Calculated properties

According to r²SCAN, Si2Ti [P2_1/m] has a density of states within about 0.4 eV of the Fermi energy of 0.264 states/eV per atom, an isotropic shear modulus μ (Hill approximation) of 114.9 GPa, a VRH Young's modulus of 268.2 GPa, a ν (Hill average) of 0.168, a vL (polycrystal) of 8.412 km s⁻¹ and a polycrystalline shear wave velocity of 5.315 km s⁻¹. Experimentally, Si2Ti (Fddd) has a shear modulus of 116.9 GPa (single crystal, Hill average of Nakamura's measured elastic constants), a Young's modulus of 255.6 GPa (ceramic, 293 K, hot pressed, grain size 20-30 um), a Poisson's ratio of 0.188 (single crystal, Hill average of Nakamura's measured elastic constants), a longitudinal speed of sound of 8.629 km/s (single crystal, Hill average of Nakamura's measured single-crystal elastic constants) and a transverse speed of sound of 5.34 km/s (at room temperature, from the elastic constants, on a single crystal).
According to AM05, the Lu_Sc defect in Ir2LaScTi [I-4m2] (site fraction 1/5) has a density of states within about 0.4 eV of the Fermi energy of 0.907 states/eV per atom.
According to PBEsol, the neutral V_P defect (site 3 of 4) in Au4InP10 [R3m] (30-atom supercell) has a density of states within about 0.4 eV of the Fermi energy of 0.262 states/eV per atom.
At the AM05 level, As2HfNi2 [P-3m1] shows a density of states within about 0.4 eV of the Fermi energy of 0.623 states/eV per atom.
According to LDA, the neutral O_i defect in AlPt2 [I4/mmm] (27-atom supercell) has a density of states within about 0.4 eV of the Fermi energy of 0.352 states/eV per atom.
According to TM, the neutral Si_i defect in Sc3Si5 [P31m] (24-atom supercell) (remark: doubtful: the average over energy may be far from the value at the Fermi level itself, and can even change the other way) has a density of states within about 0.4 eV of the Fermi energy of 0.403 states/eV per atom.
At the r2SCAN+SOC level, Pt substituting for Ag (4-fold site) in LaAg2Al2 [Cmme] (1 in 12) shows a density of states within about 0.4 eV of the Fermi energy of 0.553 states/eV per atom.
According to r2SCAN+SOC, the Si_Ga defect in Ba2GaSn6 [Fm-3m] (site fraction 1/4) has a density of states within about 0.4 eV of the Fermi energy of 0.478 states/eV per atom.
According to r2SCAN+SOC, a neutral Ti vacancy in HfTi2AlN [Cmcm] (30-atom cell) has a density of states within about 0.4 eV of the Fermi energy of 0.568 states/eV per atom.
At the HLE17 level, Hf5Pd3 [P4/mmm] shows a density of states within about 0.4 eV of the Fermi energy of 0.868 states/eV per atom.
At the PBEsol level, the neutral H_i defect in NiPt2Zn [P4/mmm] (32-atom supercell) shows a density of states within about 0.4 eV of the Fermi energy of 0.898 states/eV per atom, a spin polarization around the Fermi energy of -6.86 %, a cell spin magnetic moment of 2.998 Bohr magnetons and a highest spin moment of any atom of 0.285 Bohr magnetons.
At the HSE06 level, Au3Cd2Cu10La6Sn9 [P2] (long dopant–dopant distance) shows a density of states within about 0.4 eV of the Fermi energy of 0.354 states/eV per atom.
According to optPBE-vdW, Hf2CN [I41/amd] has a density of states within about 0.4 eV of the Fermi energy of 0.220 states/eV per atom.
At the vdW-DF3-opt1 level, the neutral Au_Bi defect in AuBiCa [R-3m] (24-atom supercell) shows a density of states within about 0.4 eV of the Fermi energy of 0.219 states/eV per atom.
At the vdW-DF-cx level, Cl substituting for O (site 1 of 2) in LaCoO3 [Pnma] (4.17% Cl) shows a density of states within about 0.4 eV of the Fermi energy of 0.651 states/eV per atom, a spin polarization around the Fermi energy of -51.26 %, a cell spin magnetic moment of 9.725 Bohr magnetons and a highest spin moment of any atom of 1.220 Bohr magnetons.
According to r²SCAN, the Ge_Si defect (next to 4 Hf, 2 Si and 3 Zr) in HfSi2Zr [Amm2] (site fraction 1/12) has a density of states within about 0.4 eV of the Fermi energy of 0.303 states/eV per atom.
According to WC, AuInSn [F-43m] (remark: doubtful) has a density of states within about 0.4 eV of the Fermi energy of 0.343 states/eV per atom.
At the PBEsol level, the neutral V_Sr defect in In6Mg2Sr [Immm] (36-atom supercell) shows a density of states within about 0.4 eV of the Fermi energy of 0.386 states/eV per atom.
At the r2SCAN+SOC level, Pb substituting for Mg in BaMgAg [Pnma] (1 in 8) shows a density of states within about 0.4 eV of the Fermi energy of 0.600 states/eV per atom.
At the LDA level, Al3BaMn [Pm-3m] (remark: doubtful) shows a density of states within about 0.4 eV of the Fermi energy of 0.447 states/eV per atom.
According to r2SCAN+SOC, PdRh5Se8 [I-4m2] has a density of states within about 0.4 eV of the Fermi energy of 0.517 states/eV per atom.
At the MGGAC level, the As_Sb defect in CPSb2Ti4 [P-3m1] (site fraction 1/8) shows a density of states within about 0.4 eV of the Fermi energy of 0.573 states/eV per atom.
At the HSE06 level, the Ga_Au defect (11-fold site) in Au2Sn2Zn3 [P6_3/mmc] (site fraction 1/12) shows a density of states within about 0.4 eV of the Fermi energy of 0.288 states/eV per atom.
At the r2SCAN+SOC level, the Cl_N defect (site 4 of 4) in Hf5N6Ti [P2/m] (site fraction 1/12) shows a density of states within about 0.4 eV of the Fermi energy of 0.326 states/eV per atom.